{"compound": "RuMoN2", "space_group": "R-3m", "system": "at 8 GPa", "method": "LDA", "density of states within about 0.2 eV of the Fermi level [states/eV per atom]": 0.654, "mean Fermi velocity [10⁵ m/s]": 4.862}
{"compound": "rock-salt GaN", "method": "HSE06+D3(BJ)", "theoretical smallest direct gap [eV]": 3.617, "observed": "GaN (P63mc): band gap = 3.34 eV"}
{"compound": "YCoTeSe", "space_group": "P3m1", "method": "PET-OMat-S (machine-learned potential)", "remark": "doubtful: it relaxed to a cell whose proportions differ from the given one's by over 8%; without LO-TO splitting", "highest zone-center phonon [cm⁻¹]": 178}
{"compound": "SnAsGe2", "space_group": "Pmm2", "system": "at 8 GPa", "method": "LDA", "remark": "doubtful", "density of states within about 0.2 eV of the Fermi level [states/eV per atom]": 0.350}
{"compound": "rock-salt SrSe", "method": "PBEsol", "formation energy [eV per atom]": -2.07, "observed": "formation enthalpy = -95 kcal/mol (NaCl type, 298 K)"}
{"compound": "B1 ZnO", "method": "rev-vdW-DF2", "density [g/cm³]": 6.764, "mean distance to the nearest neighbour [Å]": 2.154, "lattice constant a [Å]": 4.307, "shortest distance from Zn to another atom [Å]": 2.154, "observed": "density = 6.91 g/cm³ (rock salt), a = 4.28 Å (rock salt, high-pressure allotrope)"}
{"compound": "Hf2ZrSnTe8", "space_group": "P2/m", "method": "vdW-DF-C09", "formation energy [eV per atom]": -0.65}
{"compound": "HfVO4", "space_group": "I41md", "method": "PBE", "volume [Å³ per atom]": 11.4}
{"compound": "beta-CrPO4", "system": "-1.5% biaxial strain in the (001) plane", "method": "rSCAN", "remark": "not the ground state", "magnetic moment [μB per atom]": 0.50}
{"compound": "GaAlAs2", "space_group": "P3m1", "system": "on the lattice of GaAlP2", "method": "PBEsol", "mean distance to the nearest neighbour [Å]": 2.361, "mean distance from the As site to its 4 nearest neighbours [Å]": 2.362}
{"compound": "ordered Cd0.5Mg0.5S0.5Se0.5", "space_group": "P3m1", "system": "+1.5% uniaxial strain along [1-100]", "method": "LDA", "hole mass (harmonic mean over directions) [m_e]": 0.379, "energy relative to the unstrained cell [meV/atom]": 0.785, "uniaxial stress, positive in tension [GPa]": 0.689}
{"compound": "ScTe", "space_group": "P63mc", "method": "PBE", "volume [Å³ per atom]": 34.0, "observed": "ScTe (P63/mmc): volume = 24.71 Å³/atom (293 K, diffraction)"}
{"compound": "RuCuAl2", "space_group": "P4/mmm", "method": "LDA", "density of states within about 0.2 eV of the Fermi level [states/eV per atom]": 0.299, "mean Fermi velocity [10⁵ m/s]": 6.678}
{"compound": "ordered Zr0.25Ti0.75O2", "space_group": "P2", "system": "+1.6% uniaxial strain along [001]", "method": "GFN1-xTB (tight binding)", "volume [Å³ per atom]": 9.8}
{"compound": "CoAu2CdZn4", "space_group": "R-3m", "method": "MACE-MPA-0 (machine-learned potential)", "elastic constant C11 [GPa]": 155.7, "elastic constant C12 [GPa]": 94.71, "elastic constant C13 [GPa]": 68.89, "elastic constant C33 [GPa]": 141.1, "elastic constant C44 [GPa]": 11.56}
{"compound": "YLuO3", "space_group": "P3m1", "system": "P3m1 order with 33% unlike pairs", "method": "rSCAN", "remark": "doubtful: it includes the strain energy of another functional's geometry", "formation energy [eV per atom]": -3.86}
{"compound": "Lu2CoSi4O12", "space_group": "C2/m", "method": "r²SCAN", "magnetic moment [μB per atom]": 0.16}
{"compound": "ordered Hf0.25Zr0.75O2", "space_group": "P-4m2", "method": "CHGNet 0.3.0 (machine-learned potential)", "volume [Å³ per atom]": 11.6}
{"compound": "ScYAg6", "space_group": "R-3m", "method": "PBEsol", "density [g/cm³]": 8.710, "mean distance to the nearest neighbour [Å]": 2.834, "lattice constant a [Å]": 4.715, "lattice constant c [Å]": 23.20, "mean distance from the Sc site to its 8 nearest neighbours [Å]": 2.850}
{"compound": "NiWO4", "space_group": "P2/c", "system": "spins ferromagnetic", "method": "vdW-DF", "magnetic moment [μB per atom]": 0.33}
{"compound": "ordered AlAs0.125P0.375Sb0.5", "space_group": "R3m", "method": "PBEsol", "volume [Å³ per atom]": 25.0}
{"compound": "GeZrTiO6", "space_group": "P3m1", "method": "PBE", "formation energy [eV per atom]": -2.35}
{"compound": "VTaO4", "space_group": "Cmmm", "system": "+1.2% uniaxial strain along [001]", "method": "PET-OMat-S (machine-learned potential)", "volume [Å³ per atom]": 11.6}
{"compound": "RuNiGaAl", "space_group": "P4mm", "system": "-1% biaxial strain in the (001) plane", "method": "PBE", "density of states within about 0.2 eV of the Fermi level [states/eV per atom]": 0.349, "mean Fermi velocity [10⁵ m/s]": 5.301}
{"compound": "Li2PdBr4", "space_group": "P4/mmm", "method": "PBEsol", "remark": "without LO-TO splitting", "highest zone-center phonon [cm⁻¹]": 281}
{"compound": "ordered Si0.5Ge0.5", "space_group": "P3m1", "system": "at 2 GPa", "method": "PBEsol", "lattice constant a [Å]": 3.883, "lattice constant c [Å]": 12.82, "density [g/cm³]": 3.994, "mean distance to the nearest neighbour [Å]": 2.374, "shortest distance from Ge to its first shell of neighbours [Å]": 2.383, "longest distance from Ge to its first shell of neighbours [Å]": 2.443}
{"compound": "MoRuGe2", "space_group": "P21", "method": "rSCAN", "volume [Å³ per atom]": 14.8}
{"compound": "AuBiNF", "space_group": "P3m1", "method": "PBE+D3(BJ)", "formation energy [eV per atom]": 0.13}
{"compound": "Mg4PbSiO8", "space_group": "F-43m", "method": "r²SCAN", "theoretical smallest direct gap [eV]": 2.367}
{"compound": "Cs2TlSbBr6", "space_group": "Fm-3m", "method": "PET-OMAD-S (machine-learned potential)", "volume [Å³ per atom]": 39.7}
{"compound": "MnO2", "space_group": "Fm-3m", "method": "PBE", "magnetic moment [μB per atom]": 1.00}
{"compound": "ZrSnS3Se", "space_group": "P3m1", "system": "on the lattice of WSnS3Se", "method": "PBE+D3(BJ)", "mean distance to the nearest neighbour [Å]": 2.560, "mean distance from the Zr site to its 6 nearest neighbours [Å]": 2.588}